DFT results

At the DFT (PBE) level, Cs2SnBrI5 (I4mm) shows a computed minimum vertical band gap of 0.311 eV. Measurements on Cs2SnBrI5 (alloy, Fm-3m) find a band gap of 1.38 eV (film, optical absorption edge). According to hybrid DFT (HSE06), cristobalite-type BPO4 (I-4) (-0.5% uniaxial strain along [110]) has a computed minimum vertical band gap of 9.395 eV. At the DFT (PBEsol) level, trigonal Al3 N6 Sc1 Y2 (P3m1) shows a computed minimum vertical band gap of 2.467 eV. According to hybrid DFT (HSE06), wurtzite SiGe (P63mc) has a computed minimum vertical band gap of 1.016 eV. According to HSE06@PBE, CdZn2S3 (R3) (+2% biaxial strain in the (0001) plane, other dimensions held) has a computed minimum vertical band gap of 2.498 eV. According to hybrid DFT (HSE06), hexagonal O6 Pb1 Sn2 Sr1 (P-6m2) has a computed minimum vertical band gap of 4.018 eV. According to r2SCAN+D4, cubic Cu2 S1 (Pn-3m) (+3% biaxial strain in the (001) plane, other dimensions held) has a computed minimum vertical band gap of 1.725 eV. Experimentally, Cu2 S1 (γ (chalcocite), P21/c) has a smallest direct gap of 1.7 eV (film, 300 K, transmission and reflection). At the PBE0 level, rhombohedral Ga1 In1 O4 Zn1 (R3m) (-3% uniaxial strain along [0001]) shows a computed minimum vertical band gap of 3.963 eV. In experiments on unstrained Ga1 In1 O4 Zn1 (R-3m), the band gap is 3.27 eV (powder, optical gap).